First-principles data

EuMg₂Sb₂ (space group P3̄m1) (6 GPa) was studied in PBE, where its ρ equals 5.613 g/cm³, its mean NN distance equals 2.862 Å and its mean bond length between the Mg site and its 7 nearest neighbours equals 3.000 Å.

Na₂AlBC₂ (space group P6̄m2) (2 GPa) was studied in LAK (remark: doubtful: the cell isn't fully relaxed), where its theoretical Eg^dir equals 0.688 eV.

Within PBE, hexagonal ZnSe is found to have a V/N of 23.7 Å³ per atom. As measured, it has a volume of 22.39 Å³/atom (diffraction).

Within PBEsol, BiRuFe₂O₆ (space group R3) is found to have a magnetic moment per atom of 0.10 μB/atom.

Within PET-OMat-S (machine-learned potential), BeLa2Sb2S (space group P-6m2) is found to have a V/N of 34.9 Å³ per atom.

TaNbO₅ (space group Pm) (ε_biax = -1.6% in the (001) plane) was studied in PBEsol, where its a equals 3.777 Å, its unit cell dimension b equals 3.791 Å, its lattice parameter c equals 6.844 Å, its ρ equals 6.238 g/cm³, its mean NN distance equals 1.899 Å and its minimum first-shell distance around Nb equals 1.868 Å.

ordered CdSe₀.₅Te₀.₅ (space group R3m) was studied in r2SCAN, where its K0 equals 45 GPa.

ordered AlP₀.₂₅As₀.₇₅ (space group Pmm2) was studied in GFN1-xTB (tight binding), where its polycrystalline shear modulus in the Voigt-Reuss-Hill approximation equals 30.48 GPa, its Young's modulus (Voigt–Reuss–Hill average) equals 79.65 GPa, its Poisson's ratio (Voigt–Reuss–Hill average) equals 0.306, its Vickers hardness HV from an empirical formula equals 4.603 GPa, its longitudinal wave speed cL in a polycrystal equals 5.582 km s⁻¹ and its transverse elastic wave velocity in the polycrystal equals 2.950 km s⁻¹.